DFT results

Q: What does r2SCAN give for SrAg2Zn2 [I4/mmm]?
A: The a-axis length is 4.596 Å, the c is 10.23 Å, the ρ_calc is 6.673 g/cc and the mean nearest-neighbour distance is 2.751 Å.

Task: estimate the r2SCAN result for Cr3Sr2As2O2 [I-4m2].
Answer: a-axis length 4.052 Å, c 18.59 Å, ρ_calc 5.580 g/cc, mean nearest-neighbour distance 2.383 Å, distance from oxygen to the closest atom in its first coordination shell 2.026 Å and longest O bond length in the first coordination shell 2.026 Å

As measured, LiTaO3 (trigonal, R3c) has a density of 7.45 g/cm³ (single crystal, 298 K).
Task: estimate the r2SCAN result for LiTaO3 [P-1].
Answer: a-axis length 5.082 Å, b lattice parameter 5.159 Å, c 5.316 Å, ρ_calc 6.392 g/cc, mean nearest-neighbour distance 1.960 Å and average distance between Ta and its 6 nearest neighbours 1.992 Å

Q: What does PBEsol give for Cr2MnSe4 [P-1] (-3% biaxial strain in the (001) plane)?
A: The a-axis length is 3.465 Å, the b lattice parameter is 6.047 Å, the c is 6.849 Å, the ρ_calc is 6.313 g/cc, the mean nearest-neighbour distance is 2.469 Å and the distance from manganese to the closest atom in its first coordination shell is 2.537 Å.

In experiments on Li2O (CaF2 type, Fm-3m), the density is 2.013 g/cm³.
Q: What does HSE06 give for Li2O [P4_2/mnm]?
A: The a-axis length is 4.271 Å, the c is 3.052 Å, the ρ_calc is 1.783 g/cc, the mean nearest-neighbour distance is 1.886 Å and the average distance between Li and its 3 nearest neighbours is 1.896 Å.

Task: estimate the HSE06+D3 result for PtHfSSe3 [P3m1] (+1.5% biaxial strain in the (0001) plane).
Answer: a-axis length 3.735 Å, c 11.56 Å, ρ_calc 7.638 g/cc, mean nearest-neighbour distance 2.545 Å, distance from sulfur to the closest atom in its first coordination shell 2.546 Å and longest S bond length in the first coordination shell 2.546 Å

As measured, ZnS (4H, P63mc) at ambient pressure has a = 3.82, c = 12.48 Å. As measured, ZnS (phase not stated) at ambient pressure has a density of 4.079 g/cm³ (300 K).
Q: What does r2SCAN give for 4H-ZnS [P6_3mc] (at 7.5 GPa)?
A: The a-axis length is 3.703 Å, the c is 12.16 Å, the ρ_calc is 4.482 g/cc, the mean nearest-neighbour distance is 2.270 Å, the distance from sulfur to the closest atom in its first coordination shell is 2.268 Å and the longest S bond length in the first coordination shell is 2.273 Å.

Task: estimate the HSE06 result for MgCd3SeTe3 [P3m1] (+0.75% uniaxial strain along [11-20]).
Answer: a-axis length 4.548 Å, c 14.84 Å, ρ_calc 5.116 g/cc, mean nearest-neighbour distance 2.759 Å, distance from cadmium to the closest atom in its first coordination shell 2.665 Å and longest Cd bond length in the first coordination shell 2.848 Å

Q: What does HSE06 give for Ga4P3Sb [I-42m]?
A: The a-axis length is 5.633 Å, the c is 11.23 Å, the ρ_calc is 4.599 g/cc, the mean nearest-neighbour distance is 2.404 Å and the average distance between P and its 4 nearest neighbours is 2.390 Å.

Task: estimate the HSE06 result for Al2InAs2P [Cm].
Answer: a-axis length 7.031 Å, b lattice parameter 4.063 Å, c 9.999 Å, ρ_calc 4.065 g/cc, mean nearest-neighbour distance 2.467 Å and average distance between Al and its 4 nearest neighbours 2.460 Å

Q: What does r2SCAN give for MoV2TaO6 [R3] (at 7.5 GPa) (remark: doubtful)?
A: The a-axis length is 5.013 Å, the c is 14.62 Å, the ρ_calc is 7.430 g/cc, the mean nearest-neighbour distance is 2.005 Å, the distance from oxygen to the closest atom in its first coordination shell is 1.951 Å and the longest O bond length in the first coordination shell is 2.136 Å.

Task: estimate the r2SCAN result for AlZn3Ni4 [I4/mmm].
Answer: a-axis length 3.788 Å, c 12.94 Å, ρ_calc 8.186 g/cc, mean nearest-neighbour distance 2.484 Å, distance from aluminum to the closest atom in its first coordination shell 2.479 Å and longest Al bond length in the first coordination shell 2.679 Å

Task: estimate the r2SCAN result for Mg4RhAg [P4/mmm].
Answer: a-axis length 3.263 Å, c 10.12 Å, ρ_calc 4.745 g/cc and mean nearest-neighbour distance 2.761 Å

Task: estimate the r2SCAN result for Al3RhMg2 [R-3m].
Answer: a-axis length 5.275 Å, c 12.44 Å, ρ_calc 3.865 g/cc and mean nearest-neighbour distance 2.706 Å

Q: What does r²SCAN+D3(BJ) give for AsOF [Pna21] (+2% uniaxial strain along [001])?
A: The a-axis length is 5.923 Å, the b lattice parameter is 7.740 Å, the c is 4.413 Å, the ρ_calc is 3.609 g/cc, the mean nearest-neighbour distance is 1.769 Å and the distance from oxygen to the closest atom in its first coordination shell is 1.773 Å.

Task: estimate the HSE06 result for HgZn4Te5 [R3m] (+3% uniaxial strain along [1-100]).
Answer: a-axis length 4.491 Å, c 53.72 Å, ρ_calc 5.963 g/cc, mean nearest-neighbour distance 2.678 Å, distance from tellurium to the closest atom in its first coordination shell 2.656 Å and longest Te bond length in the first coordination shell 2.813 Å

Q: What does r²SCAN+rVV10 give for SiSe [Cmc21]?
A: The a-axis length is 3.506 Å, the b lattice parameter is 14.04 Å, the c is 3.965 Å, the ρ_calc is 3.642 g/cc and the mean nearest-neighbour distance is 2.302 Å.

Experiment gives unstrained SnK2Se3 (triclinic, P-1) a density of 3.53 g/cm³ (single crystal, calculated from X-ray cell).
Task: estimate the r2SCAN result for SnK2Se3 [P-1] (-1.5% biaxial strain in the (001) plane).
Answer: a-axis length 6.834 Å, b lattice parameter 7.537 Å, c 8.769 Å, ρ_calc 3.605 g/cc, mean nearest-neighbour distance 2.789 Å and distance from selenium to the closest atom in its first coordination shell 2.474 Å

Measurements on unstrained SrO2 (tetragonal, I4/mmm) find a density of 4.71 g/cm³ (X-ray density).
Q: What does r2SCAN give for SrO2 [Cmcm] (+1.5% uniaxial strain along [001])?
A: The a-axis length is 5.129 Å, the b lattice parameter is 8.250 Å, the c is 4.967 Å, the ρ_calc is 3.780 g/cc, the mean nearest-neighbour distance is 1.828 Å and the distance from oxygen to the closest atom in its first coordination shell is 1.495 Å.

Task: estimate the r2SCAN result for HfMnAu4 [C2/m].
Answer: a-axis length 9.350 Å, b lattice parameter 3.519 Å, c 6.932 Å, ρ_calc 15.97 g/cc, mean nearest-neighbour distance 2.835 Å and conventional unit-cell parameter β 111.4 °

Q: What does r2SCAN give for AuNi [P4/nmm] (at 2 GPa)?
A: The a-axis length is 2.831 Å, the c is 6.954 Å, the ρ_calc is 15.24 g/cc, the mean nearest-neighbour distance is 2.520 Å, the distance from nickel to the closest atom in its first coordination shell is 2.383 Å and the longest Ni bond length in the first coordination shell is 3.039 Å.

Q: What does r2SCAN give for In3AlSb4 [P-4m2]?
A: The a-axis length is 4.567 Å, the c is 12.91 Å, the ρ_calc is 5.296 g/cc and the mean nearest-neighbour distance is 2.780 Å.

Q: What does r2SCAN give for ZnGa2S2Te2 [C2]?
A: The a-axis length is 7.921 Å, the b lattice parameter is 10.98 Å, the c is 5.709 Å, the ρ_calc is 4.790 g/cc, the mean nearest-neighbour distance is 2.407 Å and the conventional unit-cell parameter β is 133.0 °.

Experiment gives BaSi6N8O (Imm2) a = 8.063, b = 9.665, c = 4.831 Å (X-ray diffraction, on the paper's own axes).
Task: estimate the r2SCAN result for BaSi6N8O [Imm2] (at 3 GPa).
Answer: a-axis length 8.065 Å, b lattice parameter 9.679 Å, c 4.812 Å, ρ_calc 3.836 g/cc, mean nearest-neighbour distance 1.744 Å and distance from barium to the closest atom in its first coordination shell 2.801 Å